CaBeF4 (I4_1/amd) / r2SCAN meta-GGA / density 2.89 g/cm³ / energy above competing phases -32 meV/atom / cohesive energy 5.47 eV/atom
Ba4XeF14 (I4) / HSE06 hybrid DFT / theoretical least direct gap 4.26 eV / theoretical band gap with spin-orbit coupling 3.94 eV / density 4.88 g/cm³ / energy above competing phases 40 meV/atom
K4CdBr6 (Im-3m) / r²SCAN+rVV10 / volume 36.0 Å³ per atom
LiMgNi2H6 (P4/mmm) / r2SCAN meta-GGA / theoretical band gap 0.00 eV
V5Re2B8 (Immm) / DFT (PBE) / shear modulus 223 GPa / Young's modulus 537 GPa
YPtGe (P6_3/mmc) / r2SCAN meta-GGA / formation energy -1.16 eV per atom
Mg2BeP2 (P-4m2) / LAK / magnetic moment 0.00 μB per atom
TlBaBiSnTe5 (Cmc2_1), temperature: 300 / PET-MAD, anharmonic (SCPH), on a structure that the potential relaxed and DFT didn't / lowest static frequency in the superlattice at 300 K by SCPH in a learned potential 11 cm⁻¹ / static frequency of the softest mode that doubles the cell at 300 K by SCPH in a learned potential 11 cm⁻¹ / anharmonicity σ at 300 K by SCPH in a learned potential 0.27 / vibrational free energy at 300 K by SCPH in a learned potential -85.2 meV per atom / temperature from which it is stable by SCPH in a learned potential 0.0 K
PdGeF6 (R-3) / DFT (PBE) / largest atomic moment 1.39 μB / magnetisation 0.00 T / lead of parallel spins over the best other order -7 meV per magnetic atom
cubic perovskite CsPbBr3 / an optimally tuned hybrid with spin-orbit coupling / theoretical band gap 1.58 eV
Sr2CaTeO6 (P2_1/c), start: r²SCAN / GW (G₀W₀@r²SCAN) / theoretical band gap 6.25 eV; vs lab value: band gap = 3.75 eV (monoclinic double perovskite, ceramic, UV-vis diffuse reflectance)
BaHB2O4(OH) (P1) / HSE06 hybrid DFT / theoretical band gap 6.99 eV
NiFeP2S6 (C2) / r²SCAN+rVV10 / theoretical least direct gap 0.91 eV
Ca3Ac2Ta2N6 (I4/mmm) / r2SCAN meta-GGA / density 6.69 g/cm³ / energy above competing phases 115 meV/atom / cohesive energy 5.70 eV/atom / states at Fermi level 0.27 per eV per atom
Cs2SeCl6 (Fm-3m) / HSE06 hybrid DFT / theoretical band gap 3.28 eV
Hg4CdO5 (P1) / HSE06+D3 / formation energy -0.45 eV per atom
KBPO4F (Cc) / r2SCAN meta-GGA / magnetic moment 0.00 μB per atom
Tl2PbSb2Te5 (R3m) / HSE06 hybrid DFT / theoretical least direct gap 0.41 eV
Sr3SiO5 (P4/ncc) / G₀W₀@r²SCAN, before the exciton / theoretical band gap by G0W0, before the exciton 6.50 eV
BaSrAuCl2F3 (Cmme) / r2SCAN meta-GGA / volume 21.8 Å³ per atom
Li2FeO3 (P3_1), double counting: following, kelvin: 600 / PBEsol+DMFT at 600 K / magnetic ions' share of the states at the poorer edge of that gap 44 %
YCo2B5C (Imm2) / DFT (PBE) / volume 8.8 Å³ per atom
CsCu2F7 (P2/c) / r2SCAN meta-GGA / formation energy -1.97 eV per atom
NaBO2 (P2_1/c) / r2SCAN meta-GGA / density 2.13 g/cm³ / energy above competing phases 43 meV/atom / cohesive energy 5.63 eV/atom; vs lab value: NaBO2 (R-3c): density = 2.46 g/cm³ (298 K)
Mo (Im-3m), (310) surface / r2SCAN meta-GGA / work function 3.84 eV; vs lab value: work function = 4.13 eV ((310) face, relative to emitter average, field emission)
LiFe2F6 (P321) / r2SCAN meta-GGA / theoretical band gap 0.00 eV
Ba2Zn2GaGe (Pmmn) / r2SCAN meta-GGA / magnetic moment 0.00 μB per atom
Ag2V4O11 (C2/m) / DFT (PBE) / volume 17.6 Å³ per atom
SrS (Pm-3m) / r²SCAN+rVV10 / bulk modulus 59 GPa; vs lab value: SrS (Fm-3m): bulk modulus = 58 GPa
Ca2BC2N2(CN) (R3m) / r2SCAN meta-GGA / volume 16.6 Å³ per atom
Ac2NiVO6 (R-3) / r²SCAN+U / formation energy -2.99 eV per atom
IrTeBr (P2_1/m) / r²SCAN+D4 / volume 25.5 Å³ per atom